DFT results

Formula & Symmetry & Case & experimental value & Method & Remark & Result \\
\hline
VPd6Sb & P4/mmm, No. 123 & C_{i}^{0}, 32-atom supercell & - & HSE & - & DOS within ~0.4 eV of EF 0.356 states/eV per atom; spin polarisation of the electronic states near the Fermi level 22.26 %; net spin magnetic moment per cell 7.631 μ_B; largest atomic spin magnetic moment 2.019 μ_B \\
ZrMnGe2 & P4/nmm & (101) surface, 10.4 Å film & - & LDA & - & DOS within ~0.2 eV of EF 0.712 states/eV per atom; spin polarisation of the electronic states near the Fermi level -9.87 %; largest atomic spin magnetic moment 3.914 μ_B \\
TiVO4 & Imm2, No. 44 & (010)-oriented surface, 7.5 Å thick film & - & HSE & - & electron affinity 4.3 eV \\
SrPS4 & P-1, No. 2 & - & - & HSE & - & theoretical energy gap 3.4 eV \\
La2PtSi2 & C2/m, No. 12 & (010)-oriented surface, 6.4 Å thick film & - & r²SCAN & - & DOS within ~0.2 eV of EF 0.745 states/eV per atom \\
Pt3Ge2 & Cmcm, No. 63 & Ta_{Ge} (7-fold site), substituted fraction x = 1/12 & - & r²SCAN & - & substitutional energy 0.4 eV \\
Mn5Ga6 & Immm, No. 71 & (010)-oriented surface, 9.2 Å thick film & - & HSE & - & magnetic moment 1.7 μB/atom \\
A15 W & - & (311)-oriented surface, 4.4 Å thick film & W (Im-3m): mean surface energy = 2.9 J/m² & CHGNet 0.3.0 (machine-learned potential) & - & γ_surf 2.7 J m-2 \\
La4YSe5 & I4/m, No. 87 & (001)-oriented surface, 6.0 Å thick film & - & HSE & - & theoretical energy gap 0.0 eV \\
Hf5Fe2Au & I4/mcm & neutral Fe vacancy, 32-atom cell, from the pure elements & - & PET-OMat-S (machine-learned potential) & - & E_f 1.5 eV \\
CdHgZn2Te4 & R3m & Mg substituting for Zn (site 2 of 2), 1 in 8 & - & HSEsol & - & theoretical largest spacing between adjacent energy levels near the Fermi level 1.121 eV; theoretical highest occupied to lowest unoccupied eigenvalue gap 1.121 eV \\
CuPSe & Pnma, No. 62 & - & - & r²SCAN & - & average volume per atom 19 A^3/atom \\
BaPt3 & R-3m, No. 166 & (11-20)-oriented surface, 4.5 Å thick film & - & optPBE-vdW & doubtful: it includes the strain energy of another functional's geometry & γ_surf 1.3 J m-2 \\
ZrBrClI2 & C2 & - & - & PET-OMat-S+D3(BJ) (machine-learned potential) & - & E_form -1.6 eV/atom \\
VRuGa & I4mm, No. 107 & W_{V}, substituted fraction x = 1/9 & - & SCAN+rVV10 & doubtful: it includes the strain energy of another functional's geometry & substitutional energy 1.1 eV \\
Cu2ZnSnS4 & Pmc21 & - & Cu2ZnSnS4 (I-4): volume = 20.02 Å³/atom (293 K, diffraction) & r2SCAN+SOC & - & average volume per atom 20 A^3/atom \\
PbO2 & Pnma, No. 62 & Y_{Pb}, substituted fraction x = 1/8 & - & r2SCAN+SOC & doubtful: it includes the strain energy of another functional's geometry & substitutional energy -5.9 eV \\
Al2C & P-3m1, No. 164 & Cd_{Al}, substituted fraction x = 1/18 & - & r2SCAN+rVV10 & - & substitutional energy 2.2 eV \\
4H-NbSe2 & P-6m2 & Na substituting for Nb (site 1 of 3), 1 in 16 & - & r2SCAN+D3(BJ) & doubtful: the cells may differ in a second way, such as a distortion that only some of them made, so their differences needn't come from the stated change & DOS within ~0.4 eV of EF 0.617 states/eV per atom \\
Cr8Ru & I4/mmm & - & - & MACE-MPA-0 (machine-learned potential) & - & lowest optical phonon frequency at Γ (imaginary shown as negative) 129.0 cm-1 \\
MgCd4ZnTe6 & P3m1, No. 156 & Sb_{Te} (site 5 of 6), x_Sb = 4.17% & - & r²SCAN & doubtful: the moment doesn't fit the electron count, so bands are partly filled on this k-mesh & net spin magnetic moment per cell 0.556 μ_B; largest atomic spin magnetic moment 0.158 μ_B \\
In2AlP2Sb & Cm, No. 8 & - & - & GGA-PBEsol & - & theoretical largest spacing between adjacent energy levels near the Fermi level 0.638 eV; theoretical highest occupied to lowest unoccupied eigenvalue gap 0.638 eV \\
SnSiTe3 & P-1, No. 2 & As_{Te} (site 2 of 3), substituted fraction x = 1/18 & - & PET-MAD-S 1.6 (machine-learned potential) & - & substitutional energy 1.1 eV \\
La2Sc2Sb2P & I4/mmm, No. 139 & (100)-oriented surface, 4.8 Å thick film & - & r²SCAN & - & ⟨dNN⟩ 2.779 Å; distance between the top and bottom atomic planes of the slab 3.637 Å; shortest nearest-neighbor distance 2.518 Å \\
BaSrCaTaO6 & Cm, No. 8 & - & - & SevenNet-0 (machine-learned potential) & - & E_form -2.8 eV/atom \\
Mn2FeNi & I-4m2, No. 119 & Co_{Mn} (site 1 of 2), substituted fraction x = 1/16 & - & r²SCAN & doubtful: a reported test of magnetic order or of stability may not show what is said of it & net spin magnetic moment per cell 84.68 μ_B; largest atomic spin magnetic moment 3.718 μ_B \\
GaAl4N5 & I4/m, No. 87 & - & - & LDA & doubtful: it includes the strain energy of another functional's geometry & E_form -1.4 eV/atom \\
PdPb2 & I4/mcm, No. 140 & - & - & MACE-MPA-0 (machine-learned potential) & - & Voigt–Reuss–Hill shear modulus 17.89 GPa; aggregate Young's modulus Y (VRH) 48.92 GPa; elastic modulus C11 87.57 GPa; elastic modulus C12 55.09 GPa; elastic modulus C13 45.38 GPa; elastic modulus C33 86.25 GPa \\
Sr3MgIn & Cmcm, No. 63 & (001)-oriented surface, 11.5 Å thick film & - & r²SCAN & - & DOS within ~0.2 eV of EF 0.660 states/eV per atom \\
NbSeSI2 & P-1, No. 2 & - & - & HSE06+D3 & - & theoretical smallest direct gap 2.264 eV \\
MnPt3O8 & R-3m, No. 166 & - & - & LDA & not the ground state & elastic modulus C44 12.76 GPa; largest atomic spin magnetic moment 2.534 μ_B; Poisson's ratio (Voigt–Reuss–Hill average) 0.255 \\
CoIrCu4In6 & C2/m, No. 12 & - & - & r²SCAN & - & DOS within ~0.4 eV of EF 0.340 states/eV per atom \\